[hybrid DFT (HSE06)] orthorhombic In3Ga5P8 (space group Pmm2, no. 25), neutral point defect V_In (site 2 of 2), 32-atom host supercell: computed widest gap near the Fermi level = 1.510 eV, computed gap between filled and empty levels = 0.000 eV
[hybrid DFT (HSE06)] Ca4IrO6 (space group R-3c), La substituting for Ca (8-fold site), 1 in 16: computed widest gap near the Fermi level = 2.680 eV, computed gap between filled and empty levels = 0.114 eV, net spin moment of the cell = 3 μB, largest spin moment on one atom = 0.561 μB
[DFT (LDA)] TiSe2O6 (space group R3), Bi substituting for Ti, 1 in 4: computed widest gap near the Fermi level = 2.132 eV, computed gap between filled and empty levels = 0.000 eV
[r2SCAN+rVV10] monoclinic Sr4In8O15N (space group Pm, no. 6): computed widest gap near the Fermi level = 1.268 eV, computed gap between filled and empty levels = 1.268 eV
[HISS] monoclinic NiVO4 (space group C2/c, no. 15): computed widest gap near the Fermi level = 1.933 eV, computed gap between filled and empty levels = 1.933 eV, largest spin moment on one atom = 0.921 μB
[GW (G0W0 from r2SCAN)] monoclinic YClBr2 (space group C2/m, no. 12), point defect Te_Br, 1 out of 16 (remark: doubtful): computed widest gap near the Fermi level = 2.966 eV
[B3PW91] CoTeBr (space group Cm), neutral Co vacancy, 36-atom cell (remark: doubtful: the run may have ended in a false, metastable or unconverged electronic or spin state): computed widest gap near the Fermi level = 1.131 eV, computed gap between filled and empty levels = 1.131 eV, largest spin moment on one atom = 0.395 μB
[B1WC] trigonal SbTe (space group P-3m1, no. 164), point defect As_Sb (site 1 of 3), 1 out of 24 (remark: doubtful): computed widest gap near the Fermi level = 0.334 eV, computed gap between filled and empty levels = 0.334 eV
[TPSSh] beta-silicon carbide, vanadium at the silicon position, 12.5% V-doped: computed widest gap near the Fermi level = 1.540 eV, computed gap between filled and empty levels = 0.000 eV, net spin moment of the cell = 1 μB, largest spin moment on one atom = 0.970 μB [experiment: undoped SiC (β (cubic, diamond-type), F-43m): band gap = 2.2 eV]
[r2SCANh] rhombohedral CdCrF6 (space group R-3, no. 148) (remark: doubtful): computed widest gap near the Fermi level = 2.183 eV
[DSH] tetragonal AgAlSiTe4 (space group I-4, no. 82), neutral point defect V_Si, 35-atom host supercell: computed widest gap near the Fermi level = 1.854 eV, computed gap between filled and empty levels = 1.854 eV
[DFT (r2SCAN)] tetragonal ZnGaAlS4 (space group I-4, no. 82), point defect Hg_Zn, 1 out of 5: computed widest gap near the Fermi level = 3.102 eV, computed gap between filled and empty levels = 3.102 eV
[hybrid DFT (HSE06)] pyrochlore calcium pyrotantalate, point defect Au_Ca, 1 out of 8: computed widest gap near the Fermi level = 1.769 eV, computed gap between filled and empty levels = 1.629 eV, net spin moment of the cell = 1 μB, largest spin moment on one atom = 0.623 μB
[hybrid DFT (HSE06)] trigonal Zn6S3Se2Te (space group P3m1, no. 156): computed widest gap near the Fermi level = 1.174 eV, computed gap between filled and empty levels = 1.174 eV
[DD-RSH-CAM] CsRbMg2Sb2 (space group P4mm): computed widest gap near the Fermi level = 1.748 eV, computed gap between filled and empty levels = 1.748 eV
[hybrid DFT (HSE06)] rhombohedral Cs4CdNi3F12 (space group R-3m, no. 166): computed widest gap near the Fermi level = 5.702 eV, computed gap between filled and empty levels = 5.702 eV, largest spin moment on one atom = 1.797 μB
[hybrid DFT (HSE06)] chalcopyrite copper indium sulfide, point defect Br_S, 1 out of 16: computed widest gap near the Fermi level = 0.964 eV, computed gap between filled and empty levels = 0.000 eV [experiment: undoped CuInS2 (tetragonal, I-42d): band gap = 1.5 eV (direct)]
[hybrid DFT (HSE06)] ilmenite-type LiNbO3 (space group R-3), In substituting for Nb, 1 in 8: computed widest gap near the Fermi level = 3.460 eV, computed gap between filled and empty levels = 1.589 eV, net spin moment of the cell = 2 μB, largest spin moment on one atom = 0.578 μB [experiment: undoped LiNbO3 (R3c): band gap = 4.0 eV (approximate)]
[AK13] orthorhombic CdZn3Se2Te2 (space group Pmm2, no. 25), point defect Cl_Se (next to 4 Zn), 1 out of 8: computed widest gap near the Fermi level = 1.826 eV, computed gap between filled and empty levels = 0.000 eV
[hybrid DFT (HSE06)] triclinic niobium(V) oxide (Nb2O5) (space group P-1, no. 2): computed widest gap near the Fermi level = 3.855 eV, computed gap between filled and empty levels = 3.855 eV [experiment: Nb2O5 (phase not stated): band gap = 3.4 eV (n-type)]
[PBEsol+U] tetragonal Cu2CdO4 (space group I41/a, no. 88), point defect Hg_Cd, 1 out of 4: computed widest gap near the Fermi level = 0.399 eV, computed gap between filled and empty levels = 0.399 eV
[DFT-PBEsol] tetragonal Al4AsSb3 (space group I-42m, no. 121), neutral point defect V_Al (site 2 of 2), 32-atom host supercell: computed widest gap near the Fermi level = 0.682 eV, computed gap between filled and empty levels = 0.000 eV
[vdW-DF-cx] tetragonal Ag4TiTe4 (space group I-42m, no. 121), point defect Sb_Ti, 1 out of 4: computed widest gap near the Fermi level = 0.927 eV, computed gap between filled and empty levels = 0.000 eV
[hybrid DFT (HSE06)] monoclinic Na2MnGeO4 (space group Pc, no. 7), point defect Fe_Mn, 1 out of 4 (remark: doubtful): computed widest gap near the Fermi level = 1.814 eV
[evGW0@r2SCAN] rhombohedral Zn4SSeTe2 (space group R3m, no. 160), neutral point defect V_Te (site 2 of 2), 32-atom host supercell (remark: doubtful: the step to a band edge, which was taken from another method's bands, may not hold here): computed widest gap near the Fermi level = 1.398 eV, computed gap between filled and empty levels = 1.398 eV
[rev-vdW-DF2] Ruddlesden-Popper Sr2TiO4 (space group I4/mmm), Mg substituting for Sr, 1 in 10: computed widest gap near the Fermi level = 2.111 eV, computed gap between filled and empty levels = 2.111 eV [experiment: undoped Sr2TiO4 (K2MgF4-type layered perovskite, I4/mmm): band gap = 3.46 eV (powder, diffuse reflectance spectroscopy)]
[hybrid DFT (HSE06)] Fr2PtTe2 (space group Immm), neutral Fr vacancy, 35-atom cell: computed widest gap near the Fermi level = 1.644 eV, computed gap between filled and empty levels = 0.000 eV
[vdW-DF2] GaSF (space group Pnnm): computed widest gap near the Fermi level = 2.345 eV, computed gap between filled and empty levels = 2.345 eV
[r2SCAN+D3(BJ)-ATM] rhombohedral ZnInPS (space group R3m, no. 160), point defect Ag_Zn, 1 out of 7: computed widest gap near the Fermi level = 1.391 eV, computed gap between filled and empty levels = 0.000 eV
[hybrid DFT (HSE06)] In3AlP3Sb (space group Cm): computed widest gap near the Fermi level = 1.062 eV, computed gap between filled and empty levels = 1.062 eV
[GW (G0W0 from r2SCAN)] triclinic W2CrTeO12 (space group P1, no. 1), neutral point defect V_W (5-fold site), 32-atom host supercell: computed widest gap near the Fermi level = 1.917 eV, computed gap between filled and empty levels = 1.917 eV
[hybrid DFT (HSE06)] chalcopyrite CuGaS2 (space group I-42d), Sn substituting for Cu, 1 in 8: computed widest gap near the Fermi level = 1.247 eV, computed gap between filled and empty levels = 0.000 eV [experiment: undoped CuGaS2 (chalcopyrite, I-42d): band gap = 2.4 eV (direct)]